We ran PET-MAD-S 1.6 (machine-learned potential) on wurtzite aluminum arsenide [P6_3mc] and found that its atomic volume is 23 Å³ per atom. Measurements on AlAs (F-43m) find a volume of 22.67 Å³/atom (diffraction).

We ran PBEsol on Hg2Pb3SSe4 [R3m] and found that its atomic volume is 33 Å³ per atom.

When intermetallic Sr5CaLi4 [P4/mmm] is calculated with PET-OMat-S (machine-learned potential), the atomic volume is 40 Å³ per atom.

We ran LDA on the titanium indium nitride Ti3InN [Pm-3m] (-1.6% [001] uniaxial strain) and found that its atomic volume is 14 Å³ per atom.

When the nickel gallium silicide Ni5GaSi [P4/mmm] is calculated with r2SCAN, the atomic volume is 12 Å³ per atom.

We ran SevenNet-0 (machine-learned potential) on PdNi5Te6Se2 [R3m] (-1% (0001) biaxial strain) and found that its atomic volume is 21 Å³ per atom.

When delafossite CuInO2 [R-3m] is calculated with HSE06, the atomic volume is 14 Å³ per atom. In experiments on it, the volume is 13.60 Å³/atom (diffraction).

We ran PBEsol on Ba2LuGaAu2Te6 [C2/m] and found that its atomic volume is 29 Å³ per atom.

We ran HSE12 on the strontium lead telluride SrPb2Te3 [P-3m1] and found that its atomic volume is 36 Å³ per atom.

When the scandium titanium phosphide ScTiP2 [R-3m] is calculated with MACE-MPA-0 (machine-learned potential), the atomic volume is 17 Å³ per atom.

We ran HSE06 on Ba2SrY3Ag3Al3 [Imm2] and found that its atomic volume is 29 Å³ per atom.

When C6Cl2N4S2 [P2_1/c] (at p = 4 GPa) is calculated with r2SCAN+D3(BJ), the atomic volume is 13 Å³ per atom. As measured, C6Cl2N4S2 (P21/c) at ambient pressure has a volume of 15.53 Å³/atom (293 K, diffraction).